Calculations on trigonal Ga2BAs3 in P3m1 (+1% biaxial strain in the (0001) plane) with DFT (PBE) yield an energy difference ΔE with respect to the unstrained lattice of 1.951 meV per atom and an avg. in-plane stress (+ = tension) of 1.560 GPa.
With DFT-LDA, we obtain for tetragonal Cd6ZnS7 in I-4m2 an average electron effective mass of 0.11 m_e.
With DFT (PBEsol), we obtain for TiGe3Si2N8 in Pm a ⟨d⟩ from the Ti site to its 4 NNs of 1.888 angstrom.
When AlCl3 (C2/m) is measured, the volume is 22.09 Å³/atom (diffraction). With PBE+D3(BJ), we obtain for monoclinic AlCl3 in C2/m a mean atomic volume of 22 Å³ per atom.